Simulation summary

At the SevenNet-0 (machine-learned potential) level, Sn3GeSi2N8 (Pm) shows a mean atomic volume of 14.2 A^3/atom. Experimentally, Co (Fm-3m) has a volume of 11.17 Å³/atom (diffraction). According to GGA-PBE, cobalt (Fm-3m) has a mean atomic volume of 11.0 A^3/atom. At the r²SCAN level, TaNb3C2N2 (I4/mmm) shows a mean atomic volume of 11.0 A^3/atom. Measurements on unstrained SiC (8-layer polytype, P63mc) find a volume of 10.34 Å³/atom (diffraction). At the Tersoff (force field) level, 8H-silicon carbide (P6_3mc) (under uniaxial strain of -0.8% in the [1-100] direction) shows a mean atomic volume of 10.0 A^3/atom.